Computed values

With DFT-r2SCAN, we obtain for PdLi2 (P6/mmm, #191) a magnetic moment of 0.00 Bohr magnetons per atom.
Calculations on CuCsBr3 (I4/mcm, #140) with r2SCAN+rVV10 yield a ρ_calc of 4.91 g/cm3, an E_hull (compound itself excluded from the hull) of -29 meV/atom, a crystal binding energy relative to isolated atoms of 2.99 eV atom⁻¹ and a DOS at the Fermi level of 0.16 per eV per atom.
Calculations on BiYbO4 (I41/a, #88) with the Hubbard-I limit (on PBEsol, with multiplets scaled to measurement) yield a valence of the f ion in the Hubbard-I limit of 3 and a Hubbard-I excitation energy for fⁿ → fⁿ⁺¹ + valence-band hole of 4.2 eV.
With PBEsol+DMFT at 600 K, paramagnetic, we obtain for K3NaFeCl6 (C2/m) a largest single-axis instantaneous local moment from dynamical mean-field theory of 3.88 Bohr magnetons, a maximum single-axis long-lived local moment of the paramagnetic phase from DMFT of 3.9 Bohr magnetons and a DMFT band gap in the paramagnetic phase of 2.3 eV.
With r2SCAN+rVV10, we obtain for Ca2CsBr5 (I4/mcm, #140) a formation energy from the elements of -2.24 eV atom⁻¹.
Calculations on Sm2RhIn (Fm-3m) with DFT-PBE yield a formation energy from the elements of -0.48 eV atom⁻¹.
With DFT-r2SCAN, we obtain for InNi2 (P63/mmc, #194) a formation energy from the elements of 0.03 eV atom⁻¹.
Calculations on ZrHfCs2Te6 (Fm-3m, #225) with DFT-r2SCAN yield a formation energy from the elements of -0.94 eV atom⁻¹.
Calculations on Sn2Ba3O5S2 (I4/mmm, #139) with DFT-r2SCAN yield a volume of 18.1 Å³ per atom.
Calculations on CuLi4Cl5 (P2/m, #10) with DFT-r2SCAN yield an E_hull (compound itself excluded from the hull) of 24 meV/atom.
With DFT-r2SCAN, we obtain for Bi2O3 (P-3m1, #164) a volume of 15.3 Å³ per atom. Experimentally, Bi2O3 (P-421c) has a volume of 16.88 Å³/atom (diffraction).
Calculations on CoGeS3 (P42/mcm, #132) with DFT-r2SCAN yield a volume of 21.6 Å³ per atom.
With DFT-PBE, we obtain for CeB4 (P4/mbm, #127) a formation energy from the elements of -0.63 eV atom⁻¹.
Calculations on NiBaO3 (Pnma, #62) (without spin polarization) with DFT-PBE yield a volume of 13.8 Å³ per atom. In the lab, NiBaO3 (P63mc) shows a volume of 13.20 Å³/atom (diffraction).
Calculations on CuGdOSe (P4/nmm, #129) with DFT-r2SCAN yield a maximum local magnetic moment of 6.84 Bohr magnetons, a Js of 0.00 T and an energetic preference for ferromagnetism over the lowest-lying alternative ordering of -4 meV per magnetic atom.
Calculations on K3Se2Cl (P-62m, #189) with HSEsol yield a magnetic moment of 0.00 Bohr magnetons per atom.
With DFT-HSE06, we obtain for K2As3 (Fmmm) a theoretical direct gap Eg^dir of 0.84 eV.
Calculations on SrCaBr4 (P2/c) with DFT-HSE06 yield a theoretical direct gap Eg^dir of 5.84 eV.
With DFT-r2SCAN, we obtain for CoGeO4 (Cmmm, #65) a magnetic moment of 0.17 Bohr magnetons per atom.
With DFT-r2SCAN, we obtain for spinel Cr2LiO4 a volume of 9.8 Å³ per atom.
Calculations on Rb2MnF6 (Fm-3m) with r2SCAN+U+rVV10 yield a theoretical band-gap energy of 4.08 eV.
With DFT-r2SCAN, we obtain for CuNa2KO2 (I4mm, #107) a magnetic moment of 0.00 Bohr magnetons per atom.
Calculations on MoNbBr6 (P-31m, #162) with r2SCAN+U+rVV10 yield a formation energy from the elements of -0.91 eV atom⁻¹.
With DFT-r2SCAN, we obtain for Ga4Au5Co3 (P4/mmm, #123) a maximum local magnetic moment of 0.92 Bohr magnetons, a Js of 0.07 T, an absolute spin polarisation at the Fermi level of 3 % and an energetic preference for ferromagnetism over the lowest-lying alternative ordering of -3 meV per magnetic atom.
With DFT-PBE, we obtain for FeAsO4 (Pc, #7) a magnetic moment of 0.00 Bohr magnetons per atom.
Calculations on CeMnGe (P4/nmm) with DFT-r2SCAN yield a magnetic moment of 0.00 Bohr magnetons per atom.
Calculations on EuNb4S5 (P-6m2) with DFT-r2SCAN yield a modulus of rigidity of 71 GPa and a modulus of elasticity of 180 GPa.
Calculations on AgOsO3 (R-3c) with DFT-r2SCAN yield a ρ_calc of 10.18 g/cm3, an E_hull (compound itself excluded from the hull) of 100 meV/atom and a crystal binding energy relative to isolated atoms of 4.65 eV atom⁻¹.
With DFT-PBE, we obtain for Nb2FeC (P63/mmc) a ρ_calc of 7.75 g/cm3, an E_hull (compound itself excluded from the hull) of 241 meV/atom, a crystal binding energy relative to isolated atoms of 6.87 eV atom⁻¹ and a DOS at the Fermi level of 0.68 per eV per atom.
Calculations on MgS2O7 (Imm2, #44) with DFT-HSE06 yield a volume of 16.3 Å³ per atom.
With r2SCAN+rVV10, we obtain for CsGa3As2S2 (I-4m2) a ρ_calc of 4.74 g/cm3 and a crystal binding energy relative to isolated atoms of 3.56 eV atom⁻¹.
Calculations on Sr2PO3F3 (P-1, #2) with DFT-r2SCAN yield a volume of 14.2 Å³ per atom.